First-principles data

| formula | symmetry | case | theory | remark | result | expt. |
|---|---|---|---|---|---|---|
| Sc2Pt3Si2 | Pbam | +2.25% biaxial strain in the (010) plane | DFT (PBE) | - | V/N 16.8 A^3/atom | unstrained Sc2Pt3Si2 (Pbam): volume = 15.87 Å³/atom (298 K, diffraction) |
| PdCo2PtGe2 | P-6m2 | - | DFT (PBE) | - | net magnetization 0.43 μB per atom | - |
| Ni2InSb | Pmn21 | +2% uniaxial strain along [100] | DFT (PBE) | - | largest Sb–ligand distance in the first coordination shell 2.654 angstrom; mean transverse strain ε<sub>trans</sub> -1.369 % | - |
| B1 SrTe | - | ε_[001] = +2.4%, uniaxial | DFT-LDA | - | strain energy 5.224 meV per atom; tension-positive uniaxial stress 1.961 GPa | - |
| rhombohedral Co<sub>2</sub>Te<sub>3</sub> | No. 148 | - | PBE+D2 | - | V/N 20.6 A^3/atom | - |
| trigonal Sn<sub>3</sub>S<sub>5</sub>Se | No. 156 | ε_[0001] = -3%, uniaxial | PBE+D3(BJ) | doubtful | hole effective mass (harmonic mean over directions) 1.227 m_e | - |
| MgLaYO4 | I4mm | - | r2SCAN meta-GGA | - | V/N 12.7 A^3/atom | - |
| vacancy-ordered double perovskite Cs<sub>2</sub>HfI<sub>6</sub> | - | (110) biaxial strain, ε = +1% | DFT (PBEsol) | - | lowest optical phonon frequency at Γ (imaginary shown as negative) 11.76 cm⁻¹; average electronic part of the relative permittivity 4.418; directionally averaged long-wavelength refractive index 2.102 | - |
| Zr3Si3N8 | R-3m | - | PET-MAD-S 1.6 (machine-learned potential) | - | V/N 11.1 A^3/atom | - |
| BP | - | two-dimensional (2D) nanosheet | DFT (PBE) | - | a 3.212 angstrom; nearest-neighbor distance averaged over all atoms 1.855 angstrom; thickness t measured between outermost atomic centres 0.000 angstrom | - |
| orthorhombic V<sub>8</sub>N<sub>5</sub> | No. 65 | - | DFT (PBE) | - | electronic density of states near the Fermi level (within about 0.4 eV) 0.773 states/eV per atom | - |
| wurtzite InAs | No. 186 | - | rSCAN | without LO-TO splitting | highest-frequency Γ mode without LO–TO splitting 213 cm⁻¹ | InAs (P63mc): highest zone-centre phonon = 217.2 cm⁻¹ (nanostructure, 78 K, Raman scattering) |